DFT results

At the an estimate of Ce³⁺'s light (PBEsol ΔSCF and a learned potential's force constants, scaled to measurement) level, Sr3Ta2O8 in C2/c shows an estimated photon energy of 5d → 4f emission from trivalent cerium of 2.77 eV.
According to an estimate of Ce³⁺'s light (r2SCAN+U ΔSCF and a learned potential's force constants, scaled to measurement), La2Si2O7 (lanthanum pyrosilicate) in C2/m, monoclinic has an estimated photon energy of 5d → 4f emission from trivalent cerium of 3.18 eV.
At the an estimate of Ce³⁺'s light (r2SCAN+U ΔSCF and a learned potential's force constants, scaled to measurement) level, Ba4H6Lu3NaO6 in R-3, rhombohedral shows an estimated photon energy of 5d → 4f emission from trivalent cerium of 1.82 eV.
At the an estimate of Ce³⁺'s light (r2SCAN+U ΔSCF and a learned potential's force constants, scaled to measurement) level, YOCl in R-3m shows an estimated photon energy of 5d → 4f emission from trivalent cerium of 2.88 eV.
According to an estimate of Ce³⁺'s light (r2SCAN+U ΔSCF and a learned potential's force constants, scaled to measurement), Li2SrSiO4 (lithium strontium orthosilicate) in Ama2, orthorhombic has an estimated photon energy of 5d → 4f emission from trivalent cerium of 3.23 eV.
At the an estimate of Ce³⁺'s light (PBEsol ΔSCF and a learned potential's force constants, scaled to measurement) level, BaLaN2O3SiY in Fmmm, orthorhombic shows an estimated photon energy of 5d → 4f emission from trivalent cerium of 1.96 eV.
At the an estimate of Ce³⁺'s light (PBEsol ΔSCF and a learned potential's force constants, scaled to measurement) level, H6K3Y in P2_1/c, monoclinic shows an estimated photon energy of 5d → 4f emission from trivalent cerium of 2.04 eV.
According to an estimate of Ce³⁺'s light (r2SCAN+U ΔSCF and a learned potential's force constants, scaled to measurement), Y2Si2O7 (YDS) in Pnma, orthorhombic has an estimated photon energy of 5d → 4f emission from trivalent cerium of 3.43 eV.
According to an estimate of Ce³⁺'s light (r2SCAN+U ΔSCF and a learned potential's force constants, scaled to measurement), Al2Ge2O8Sr in P-3, trigonal has an estimated photon energy of 5d → 4f emission from trivalent cerium of 3.99 eV.
According to an estimate of Ce³⁺'s light (PBEsol ΔSCF and a learned potential's force constants, scaled to measurement), AlLaO5Sr2 in P2_1/c, monoclinic has an estimated photon energy of 5d → 4f emission from trivalent cerium of 2.69 eV.
At the an estimate of Ce³⁺'s light (r2SCAN+U ΔSCF and a learned potential's force constants, scaled to measurement) level, Ba2Ca3N6Si2 in C2/m, monoclinic shows an estimated photon energy of 5d → 4f emission from trivalent cerium of 1.58 eV.
At the an estimate of Ce³⁺'s light (PBEsol ΔSCF and a learned potential's force constants, scaled to measurement) level, CaLi4N6Si2Sr2 in Cm, monoclinic shows an estimated photon energy of 5d → 4f emission from trivalent cerium of 1.35 eV.